First-principles data

formula; space group; case; method; remark; result; lab value
Co5Ga3Sn2; P21/m; neutral Sn vacancy (8-fold site), 40-atom cell, from the pure elements; PBEsol; doubtful: it relaxed to a cell whose proportions differ from the given one's by over 8%; formation energy 3.16 eV; -
cotunnite-type MnF2 (010); -; thickness t = 10.5 Å; HSE06; "not the ground state; doubtful: the cells may differ in a second way, such as a distortion that only some of them made, so their differences needn't come from the stated change"; surface energy 0.17 J/m2; -
Cs2TiBr5I; I4mm; neutral cesium vacancy defect, 36-atom supercell, referenced to the pure elements; PET-OMat-S+D3(BJ) (machine-learned potential); -; formation energy 4.32 eV; -
Ba2Au6ZnGa; R-3m; (11-20) surface, 10.3 Å film; r2SCAN; -; work function 4.00 eV; -
ordered Ba2.5Ca0.5Mg2 (101); P4/mmm; thickness t = 16.7 Å; r²SCAN+SOC; doubtful: it includes the strain energy of another functional's geometry; surface energy 0.51 J/m2; -
RhGe; Pnma; -; optB88-vdW; doubtful: it includes the strain energy of another functional's geometry; formation energy -0.39 eV/atom; formation enthalpy = -113.8 kJ/mol (direct synthesis calorimetry)
ordered Zr0.6Ti0.4N (010); Immm; thickness t = 6.7 Å; HSE12s; doubtful: it includes the strain energy of another functional's geometry; surface energy 1.45 J/m2; -
PbSnS2; P-3m1; -; PET-OMat-S (machine-learned potential); -; formation energy -0.49 eV/atom; -